Calculated properties

compound, symmetry, theory, result, expt.
Cu2SiS3, Cmc2_1, r²SCAN+rVV10, calculated minimum direct band gap 1.75 eV, Cu2SiS3 (Cc): band gap = 2.56 eV (powder)
ordered Mg0.75Hg0.25Se, I-42m, HSE06, calculated minimum direct band gap 2.52 eV; calculated SOC-corrected band gap 2.39 eV, -